Formula  Space group  System  Method  Average volume per atom [Å³/atom]  expt.
tetragonal Al<sub>2</sub>BaO<sub>6</sub>Pb  P4/mmm, tetragonal  -  PBE  11.6  -
Co2OTe  P3m1  +3.6% uniaxial strain along [11-20]  PBEsol  14.7  -
rhombohedral HfS<sub>8</sub>Sn<sub>3</sub>  R-3m, rhombohedral  under uniaxial strain of -1.5% in the [1-100] direction  PBE  24.1  -
monoclinic AsGa<sub>3</sub>O<sub>12</sub>P<sub>2</sub>  C2, monoclinic  (100)-plane biaxial strain: +1.6%  r²SCAN  13.4  -
cubic OSZr  F-43m, cubic  -  SCAN  15.8  OSZr (P213): volume 15.40 Å³/atom (diffraction)
Cs2SnCl3I3  R3m  -  SevenNet-l3i5 (machine-learned potential)  42.6  -
hexagonal Au<sub>5</sub>Ba  P6/mmm, hexagonal  -  vdW-DF2  25.7  volume 21.23 Å³/atom (diffraction)
pyrochlore Dy<sub>2</sub>Hf<sub>2</sub>O<sub>7</sub>  -  -  PBEsol  12.8  -
monoclinic LuMg<sub>8</sub>Rb<sub>2</sub>Sb<sub>8</sub>Y  C2/m, monoclinic  (001)-plane biaxial strain: -1%  PET-OMAD-S (machine-learned potential)  28.5  -
ZrTiN2  P4/mmm  +2.25% biaxial strain in the (100) plane  PBEsol  11.0  -
orthorhombic HfN<sub>2</sub>Zr  Pmmn, orthorhombic  -  PET-MAD-S 1.6 (machine-learned potential)  11.8  -
monoclinic CoNi<sub>6</sub>PtSi<sub>8</sub>  Pm, monoclinic  -  PBEsol  12.2  -
pyrite-type PdS2  Pa-3  -  PBEsol  16.7  PdS2 (Pbca): volume 18.99 Å³/atom (diffraction)
orthorhombic Mo<sub>3</sub>Ta  Cmmm, orthorhombic  -  r²SCAN  16.2  -
rhombohedral PbSn  R-3m, rhombohedral  (10-10)-plane biaxial strain: +3%  PBEsol  28.8  -
orthorhombic Co<sub>2</sub>Pd<sub>4</sub>Si<sub>3</sub>  Amm2, orthorhombic  AFM, alternating (010) planes  PBEsol  12.8  -